Calculated properties

formula; symmetry; system; theory; result; experiment
Hg3MgSe2Te2; Pmm2; Al at the Hg position (Al_Hg) (next to 2 Se and 2 Te), substitution level 1/12; DFT-r2SCAN; "a-axis lattice constant 4.481 Å; unit-cell edge length b 4.533 Å; lattice parameter c 12.46 Å; average distance from the dopant site to its 4 nearest neighbors 2.551 Å; relative change in mean atomic volume -0.375 %"; -
stillwellite-type lead borophosphate; -; -; DFT-HSE06; "a-axis lattice constant 6.942 Å; lattice parameter c 6.885 Å; ρ_calc 5.704 g/cm^3; average distance from each atom to its closest neighbor 1.616 Å; mean bond length at the Pb site for 10-fold coordination 2.756 Å"; a = 6.851, c = 6.821 Å (diffraction)
MnNb3Se6; P6_322; S at the Se position (S_Se), substitution level 1/24; DFT-r2SCAN; "a-axis lattice constant 6.065 Å; lattice parameter c 13.14 Å; average distance from the dopant site to its 4 nearest neighbors 2.495 Å; relative change in mean atomic volume -0.525 %"; -
InMg2Ba6; Fmmm; -; DFT-r2SCAN; "a-axis lattice constant 6.177 Å; unit-cell edge length b 15.54 Å; lattice parameter c 18.56 Å"; -